crystal & space group & case & theory & remark & result & expt. \\
\hline
D03 Fe3Ga & - & [001]–[110] shear strain: +2.25% & r2SCAN meta-GGA & - & near-Fermi-level density of states (DOS, window half-width ≈ 0.2 eV) 0.882 states/eV per atom; avg. Fermi velocity vF 3.010 10⁵ m/s; spin polarization near EF -62.75 %; maximum local spin moment 2.716 μB; E_strained − E_unstrained 0.598 meV/atom; σ_shear 1.244 GPa & unstrained Fe3Ga (Fm-3m): ordered moment 1.7 μB (for Fe) \\
TaMoS3Te & #156 & -2% biaxial strain parallel to (0001) & rVV10 & - & lowest q = 0 optical phonon frequency ν_opt (minus sign if imaginary) 24.57 cm^-1 & - \\
Sc8Zr2ZnHg & #139 & [110] axis strained uniaxially by +2% & mBEEF & - & near-Fermi-level density of states (DOS, window half-width ≈ 0.4 eV) 1.277 states/eV per atom & - \\
Pb2Cd2SeTe3 & #6 & - & DFT-LDA & - & electron band mass 0.10 m0 & - \\
YbNi4Au & #216 & - & MACE-MPA-0 (machine-learned potential) & without LO-TO splitting & maximum zone-center phonon frequency (no LO-TO splitting) 292 cm^-1 & - \\
NaLiSrBr4 & Cm & at 2 GPa & GGA-PBEsol & without LO-TO splitting & maximum zone-center phonon frequency (no LO-TO splitting) 266 cm^-1 & - \\
CdHgZnSe3 & #8 & - & r2SCAN meta-GGA & - & volume per atom 26.8 A^3/atom & - \\
HfRhPtZn & #119 & - & GGA-PBEsol & - & calculated bandgap energy 0.00 eV & - \\